r2SCAN+rVV10 run on HfTi2Ru3Fe3Ge3 [Imm2] finished: heat of formation = -0.48 eV/atom
SevenNet-0 (machine-learned potential) run on Ni5Pb [R32] finished: heat of formation = 0.15 eV/atom
MACE-MPA-0 (machine-learned potential) run on Rh3Si [P4/mmm] finished: heat of formation = -0.40 eV/atom
PET-OMAD-S (machine-learned potential) run on ScCu4Cd [F-43m] finished: heat of formation = -0.26 eV/atom
mBEEF run on LiBaZnF6 [P312] finished: heat of formation = -2.93 eV/atom
DFT (PBEsol) run on In2GaAlAs3P [Cm] finished: heat of formation = -0.29 eV/atom
PET-OMat-S (machine-learned potential) run on ScHfN2 [P4/mmm] finished: heat of formation = -1.97 eV/atom
mBEEF run on Ti2Ga [Immm] (remark: doubtful: it includes the strain energy of another functional's geometry) finished: heat of formation = -0.40 eV/atom [measured: Ti2Ga (P63/mmc): formation enthalpy = -117 kJ/mol (give or take 0.015, by high-temperature direct synthesis calorimetry)]
r2SCAN meta-GGA run on MgLuZn [P-62m] finished: heat of formation = -0.27 eV/atom
MACE-MPA-0 (machine-learned potential) run on Hg3ZnSeTe3 [Pm] finished: heat of formation = -0.26 eV/atom
r2SCAN+SOC run on Au5Al3 [Cmmm] (remark: doubtful: it includes the strain energy of another functional's geometry) finished: heat of formation = -0.26 eV/atom
DFT (PBEsol) run on TiMn2Ga [Fm-3m] (remark: doubtful) finished: heat of formation = -0.30 eV/atom
PET-OMAD-S+D3(BJ) (machine-learned potential) run on SrZnSi2N4 [I-4] finished: heat of formation = -1.09 eV/atom
HSE06 hybrid DFT run on ordered Ta0.6Nb0.4N [P-6m2] (remark: doubtful: it includes the strain energy of another functional's geometry) finished: heat of formation = -1.29 eV/atom
mBEEF run on HfTiNbCu [P4mm] finished: heat of formation = -0.04 eV/atom
r2SCAN+SOC run on NaCuC2 [P4/mmm] finished: heat of formation = 0.23 eV/atom
HSE06 hybrid DFT run on Zr4SiC2S [P-6m2] finished: heat of formation = -1.21 eV/atom
HSE06 hybrid DFT run on ZrMoW2N2 [Amm2] finished: heat of formation = -0.36 eV/atom
OFR2 run on AlLaSn [P63/mmc] finished: heat of formation = -0.67 eV/atom
PET-OMat-S (machine-learned potential) run on W2IrRh [Pmm2] finished: heat of formation = -0.25 eV/atom
TPSS run on TiRuGe [P-6m2] finished: heat of formation = -0.52 eV/atom
DFT (PBEsol) run on LuAlTa2O8 [P2/m] finished: heat of formation = -3.08 eV/atom
r2SCAN meta-GGA run on Be3PbS3Se [P3m1] finished: heat of formation = -0.84 eV/atom
SevenNet-0 (machine-learned potential) run on Al3Cu2Ni [Imma] finished: heat of formation = -0.30 eV/atom
DFT (PBEsol) run on Sn2CAs4 [Aea2] finished: heat of formation = 0.49 eV/atom
DFT-LDA run on Mn2FeSi [F-43m] (remark: not the ground state; doubtful: it includes the strain energy of another functional's geometry) finished: heat of formation = -0.23 eV/atom
DFT (PBEsol) run on Sb2CrO2Se3 [I4/mmm] finished: heat of formation = -0.62 eV/atom
r2SCAN meta-GGA run on stannite-type Cu2ZnSnSe4 finished: heat of formation = -0.47 eV/atom [measured: Cu2ZnSnSe4 (I-4): formation enthalpy = -391.91 kJ/mol (298 K, calorimetry from elements)]
r2SCAN meta-GGA run on Cd6SnO8 [Fm-3m] finished: heat of formation = -1.38 eV/atom
SevenNet-l3i5 (machine-learned potential) run on FeCo2Sb [I4/mmm] finished: heat of formation = -0.09 eV/atom
HSE06 hybrid DFT run on CsYIn2Br6 [R3] finished: heat of formation = -1.58 eV/atom
DFT (PBEsol) run on Na2HgBi [Cmcm] finished: heat of formation = -0.26 eV/atom